Calculations on CaBi3 (space group Pm-3m) (on the lattice of BaBi3) with GGA-PBEsol yield a Drude plasma energy (mean over directions) of 6.320 eV and a resistivity times mean free path, ρλ (mean over directions) of 13.13 10⁻¹⁶ Ω m².
Calculations on In3Au (space group C2/m) ((001) in-plane biaxial strain of -2.25%) with GGA-PBEsol (remark: doubtful) yield a mean Fermi velocity of 9.844 10⁵ m/s and an energy relative to the unstrained cell of 3.991 meV/atom.
Calculations on VTiO4 (space group Pc) (biaxially strained by +2.25% in the (001) plane, cell otherwise fixed) with PET-OMat-S (machine-learned potential) yield an energy relative to the unstrained cell of 12.15 meV/atom and a mean in-plane stress, positive in tension of 7.480 GPa.
Calculations on a 2D form of WSe2 (uniaxially strained in-plane by +1.5%, normal to a shortest lattice vector) with GGA-PBEsol yield an energy relative to the unstrained cell of 2.473 meV/atom and a uniaxial stress, positive in tension of 1.932 N/m.
Calculations on Zn2AsF (space group R3m) (at 15 GPa) with PBE+D3 yield a density of states within about 0.2 eV of the Fermi level of 0.114 states/eV per atom.
Calculations on CrPAs (space group C2/m) with LDA yield a density of states within about 0.2 eV of the Fermi level of 0.279 states/eV per atom.
Calculations on GeBiSbTe4 (space group R3m) with rev-vdW-DF2 yield a lattice constant a of 4.322 Å, a lattice constant c of 41.34 Å, a density of 6.809 g/cm³, a mean distance to the nearest neighbour of 3.023 Å, a shortest distance from Bi to its first shell of neighbours of 3.091 Å and a longest distance from Bi to its first shell of neighbours of 3.221 Å.
Calculations on MgNaAs (space group P4/nmm) ((001) in-plane biaxial strain of -2.4%) with PBE+D3(BJ) (remark: without LO-TO splitting) yield a top optical phonon of 338 cm⁻¹.
With revPBE, we obtain for GaNi2 (space group P6_3/mmc) a volume of 12.2 Å³ per atom.
With LDA, we obtain for MnCdTe2 (space group Cm) ((001) in-plane biaxial strain of +1.5%) (remark: doubtful) a hole mass (harmonic mean over directions) of 0.367 m_e.
Calculations on BiMn2Br (space group P3m1) with RPBE yield a net moment of 0.00 μB per atom.
With GGA-PBE, we obtain for SrCaMn2Bi4 (space group P4mm) (-1.2% uniaxial strain along [100]) (remark: not the ground state) a net moment of 0.99 μB per atom.
Calculations on LaAgOSe (space group P3m1) with r²SCAN (remark: doubtful: the gap is so narrow that the bands may be inverted) yield a hole mass (harmonic mean over directions) of 0.248 m_e.
Calculations on a 2D form of NbSe2 (biaxially strained in plane by -0.5%) with LDA (remark: without LO-TO splitting) yield a top optical phonon of 298 cm⁻¹.
With GGA-PBEsol, we obtain for Hf3ZrN2 (space group Amm2) (+2.4% uniaxial strain along [001]) a longest distance from Hf to its first shell of neighbours of 2.265 Å and a mean transverse strain of -0.495 %.
Calculations on a sheet of GeS (on the lattice of GeSe) with GGA-PBEsol yield an electron affinity of 3.60 eV.
With PW91, we obtain for Al2B2N3Sb (space group P3m1) a density of states within about 0.2 eV of the Fermi level of 0.201 states/eV per atom.
Calculations on Al2SeS (space group P-6m2) with LDA yield a mean electron mass of 0.48 electron masses.
With SevenNet-0 (machine-learned potential), we obtain for briartite (FeCu2GeS4) (-1.6% axial strain in the [001] direction) (remark: not the ground state) a volume of 18.7 Å³ per atom. In the lab, unstrained FeCu2GeS4 (I-42m) shows a volume of 18.63 Å³/atom (diffraction).
Calculations on GaCsOS (space group Pmm2) with GGA-PBE yield a volume of 24.3 Å³ per atom.
Calculations on Al5Ti3 (space group Pmmm) (-1% axial strain in the [100] direction) with GGA-PBE yield a density of states within about 0.2 eV of the Fermi level of 0.574 states/eV per atom.
Calculations on Cd2SbBr (space group P3m1) (under 4 GPa) with LDA yield a density of states within about 0.4 eV of the Fermi level of 0.209 states/eV per atom.
With rSCAN, we obtain for PdCu3N (space group Pm-3m) ((110) in-plane biaxial strain of -1.5%) a density of states within about 0.2 eV of the Fermi level of 0.091 states/eV per atom.
With PBE+D3, we obtain for B2NP (space group Cm) a bulk modulus of 186 GPa.
Calculations on a 2D form of MoW3S7Te (biaxially strained in plane by +2.4%) with PW91 (remark: doubtful) yield an ionization potential of 5.19 eV.
Calculations on SnCdSTe (space group P4/mmm) with PET-OMat-S (machine-learned potential) yield an elastic constant C44 of 16.46 GPa, a Poisson's ratio (Hill average) of 0.292, a longitudinal speed of sound in a polycrystal of 3.634 km/s, a transverse speed of sound in a polycrystal of 1.970 km/s and an elastic Debye temperature of 217.5 K.
Calculations on ordered Sn0.25Si0.75O2 (space group C2) with GGA-PBEsol yield a theoretical smallest direct gap of 3.518 eV.
With GGA-PBE, we obtain for SnTiN2 (space group R-3m) (under 7.5 GPa) a volume of 12.0 Å³ per atom.
Calculations on B1 LaP ((001) in-plane biaxial strain of -1.2%) with GGA-PBE yield a volume of 27.2 Å³ per atom. Measurements on unstrained LaP (Fm-3m) find a volume of 27.18 Å³/atom (diffraction).
With PBE+U, we obtain for VAg3F8 (space group Cmcm) a lattice constant a of 7.091 Å, a lattice constant b of 14.93 Å and a lattice constant c of 7.244 Å.
Calculations on LaBe2N2Cl (space group P-6m2) with GGA-PBE (remark: without LO-TO splitting) yield a top optical phonon of 784 cm⁻¹.
Calculations on FeTiPb2O6 (space group P4/mmm) with r²SCAN+rVV10 yield an energy of formation of -1.99 eV per atom.